Calculated properties

- hcp La, starting from hexagonal close packing: r2SCAN calculated band gap 0.00 eV [measured: La (Fm-3m): band gap = 0 eV (a metal, no gap)]
- Cs2CaH2Cl2 (P4/mmm): LDA calculated smallest direct gap 3.567 eV
- ScAlO₃ (R32, No. 155), +1.5% equibiaxial strain in (112̄0): MACE-MPA-0+D3(BJ) (machine-learned potential) volume 10.3 Å³ per atom [measured: unstrained ScAlO3 (Pnma): volume = 9.30 Å³/atom (283 K, diffraction)]
- ErTiC4 (Pmmm): PBEsol formation energy -0.01 eV per atom
- ZrWO₅ (Pm, No. 6), -4.5% equibiaxial strain in (100): PBEsol volume 12.8 Å³ per atom
- WCu (Pm3̄m, No. 221): PBEsol calculated band gap 0.00 eV
- LaYAlGaO6 (R3), +1.5% biaxial strain in the (0001) plane: PBE0@PBE calculated band gap 6.55 eV
- V₃B₄ (Immm, No. 71), -0.8% equibiaxial strain in (001): PBEsol longest distance from B to its first shell of neighbours 1.745 Å, strain normal to the (001) plane 0.301 %
- HfSn₃O₈ (Pmmm, No. 47), under an applied pressure of 3 GPa: PBEsol calculated smallest direct gap 1.141 eV
- Hf5S6Se4 (Cm): HSE06@PBE calculated band gap 1.26 eV [measured: HfS1.2Se0.8 (alloy, CdI2-type layered hexagonal, P-3m1): band gap = 1.66 eV (300 K, optical absorption)]
- TiMoTe4 (P-6m2): rev-vdW-DF2 density of states within about 0.2 eV of the Fermi level 0.339 states/eV per atom
- PbCdI₄ (P3m1, No. 156): LDA hole mass (harmonic mean over directions) 0.943 m_e, shear modulus (Hill average) 8.62 GPa, Young's modulus (Hill average) 22.34 GPa, elastic constant C11 38.07 GPa, elastic constant C12 15.38 GPa